stannite-type Cu₂FeSnSe₄ by PBEsol → net magnetic moment μ 0.00 μB per atom
wurtzite InP by PBE+D3(BJ) → calculated lowest direct band-gap energy E_dir 0.709 eV; vs measured: InP (P63mc): band gap = 1.42 eV (nanostructure, 300 K, photoluminescence)
W₂Re₂Se₇Te in Pm by PBE+D3(BJ) → E_form -0.28 eV/atom
niobium molybdenum telluride NbMoTe₄, isolated sheet by BLYP → N(E) within ~0.2 eV of EF 0.369 states/eV per atom
Mg2ZnO3 in P3m1, P3m1 order with 33% unlike pairs by r2SCAN → energy relative to the P3m1 ordering with 17% unlike pairs -2.046 meV/atom
scandium indium nitride ScIn₃N₄ in Cm by PBE → cell volume per atom 15.7 Å³/atom
RbHS in P2₁/m, same cell size and shape as KHS by LDA → calculated lowest direct band-gap energy E_dir 3.144 eV
mercury sulfide HgS in P6₃mc, initial structure: P63mc, variant 2 by r2SCAN → cell volume per atom 26.2 Å³/atom; vs measured: HgS (F-43m): volume = 25.05 Å³/atom (diffraction)
lead zinc selenide Pb₆ZnSe₇ in R-3m by PBE (remark: doubtful: so small a gap may close between the k-points) → calculated Eg 0.06 eV
AgIn intermetallic in P4/mmm, (001)-plane biaxial strain: +3.6% by LDA → εzz (z normal to the (001) plane) -4.289 %
Sb4Al2P3As3 in P3m1 by PBEsol (remark: doubtful: it includes the strain energy of another functional's geometry) → E_form 0.08 eV/atom
alpha-GeTe, (10-10)-plane biaxial strain: -0.8% by PBEsol → min. optical phonon freq. at Γ (imag. as negative) 65.62 cm⁻¹